Q: What does MACE-MPA-0 (machine-learned potential) give for CoPd (R-3m) (at 3 GPa)?
A: The volume is 13.2 Å³/atom.

Q: What does PET-OMat-S (machine-learned potential) give for cubic Ti2C (-1.5% biaxial strain parallel to (001))?
A: The volume is 13.3 Å³/atom.

Task: estimate the PET-OMAD-S (machine-learned potential) result for Pb2NbZrO6 (Fm-3m) (+0.5% uniaxial deformation along [110]).
Answer: volume 13.7 Å³/atom

Q: What does PET-MAD-S 1.6 (machine-learned potential) give for Li2AgNbO4 (P-6m2) (at 8 GPa)?
A: The volume is 11.8 Å³/atom.

Q: What does HSE06@PBE give for SiO2 (I4_1/amd)?
A: The theoretical minimum direct band gap is 9.162 eV.
When SiO2 (P42/mnm) is measured, the optical gap is 8.75 eV (single crystal, 290 K, optical absorption threshold).

Q: What does PET-OMAD-S (machine-learned potential) give for MgGaAlO4 (Imma) (-2.4% uniaxial deformation along [100])?
A: The volume is 9.9 Å³/atom.

Task: estimate the LDA result for B4N3P (Pmm2).
Answer: volume 10.3 Å³/atom

Q: What does PBE give for B6Sb5N (P31m)?
A: The formation energy is 0.41 eV/atom.

Task: estimate the rev-vdW-DF2 result for Sn6C (P-31c).
Answer: volume 23.8 Å³/atom

Task: estimate the PBEsol result for ordered Zr0.4Ti0.6N (R-3m).
Answer: volume 10.3 Å³/atom

Q: What does MACE-MPA-0+D3(BJ) (machine-learned potential) give for YSc4In2N7 (Cm) (+2.4% uniaxial deformation along [010])?
A: The strain energy is 6.984 meV/atom and the tension-positive uniaxial stress is 7.616 GPa.

Task: estimate the PBEsol result for TaSi2C3 (P3m1).
Answer: electronic density of states near the Fermi level (within about 0.2 eV) 0.399 states/eV per atom